First-principles data

PBE predicts that In3Ga3PAs5 (P3m1, #156) has a formation enthalpy of -0.26 eV/atom.

PBE predicts that the LiCu2Cd (10-10) surface (P63/mmc, #194) (11.0 Å film) has a density of states within about 0.2 eV of the Fermi energy of 0.328 states/eV per atom.

PBE0@PBE predicts that the (11-20) surface of rhombohedral CsGeBr3 (R3m) (16.0 Å film) has an ionization potential of 6.36 eV.

PBE0@PBE predicts that the HfSnS4 (110) surface (Imma, #74) (7.7 Å film) has an ionization potential of 7.17 eV.

LDA predicts that the full-Heusler Co2MnSi (110) surface (5.8 Å film) has a highest spin magnetic moment among all atomic sites of 3.078 Bohr magnetons.

HSE06@PBE gives the (001) surface of YNbO4 (P2/c) (10.5 Å film) a conduction band minimum below the vacuum level of 2.87 eV.

MACE-MPA-0+D3(BJ) (machine-learned potential) predicts that neutral S on the Se site (S_Se) (site 5 of 7) in W2Mo2SSe7 (Cm, #8) (24-atom cell, from the pure elements) has an E_form of -0.40 eV.

PBE predicts that the A7 Sb (11-20) surface (6.6 Å film) has a theoretical electronic band gap of 0.30 eV. Measurements on bulk Sb (amorphous) find a band gap of 0.1 eV.

LDA predicts that alpha-Mn3O4 (remark: not the ground state) has a highest spin magnetic moment among all atomic sites of 4.677 Bohr magnetons. Measurements on Mn3O4 (I41/amd) find an ordered moment of 4.65 μB (for Mn, the largest, on the Mn²⁺ site, at 4.2 K, by neutron diffraction).

PBE predicts that a neutral N-on-C antisite in Nb3CN2 (Amm2) (30-atom cell) has a density of states within about 0.4 eV of the Fermi energy of 0.374 states/eV per atom.

r2SCAN predicts that Se substituting for S (site 3 of 6) in HgZnS2 (Cm) (1 in 18) has a substitution energy E_sub of 0.05 eV.

PBE predicts that the Cr3B4 (100) surface (Immm, #71) (5.8 Å film) (remark: doubtful) has a density of states within about 0.2 eV of the Fermi energy of 0.802 states/eV per atom.

PBE predicts that the neutral Ge self-interstitial (Ge_i) in GeBiSb3Te7 (P3m1, #156) (36-atom cell, from the pure elements) (remark: doubtful: it includes the strain energy of another functional's geometry) has an E_form of 1.50 eV.

r2SCAN predicts that neutral Ag on the Zn site (Ag_Zn) in ZnAg3 (P63/mmc, #194) (24-atom cell) (remark: doubtful) has a density of states within about 0.4 eV of the Fermi energy of 0.249 states/eV per atom.

PBEsol gives the LiCoPO4 (100) surface (I-4, #82) (9.5 Å film) a total magnetic moment per atom of 0.43 μB/atom.

r2SCAN+rVV10 predicts that a neutral Se monovacancy (V_Se) (6-fold site) in rhombohedral Sb2Se3 (35-atom cell) (remark: doubtful) has a total magnetic moment per cell of 0.010 Bohr magnetons.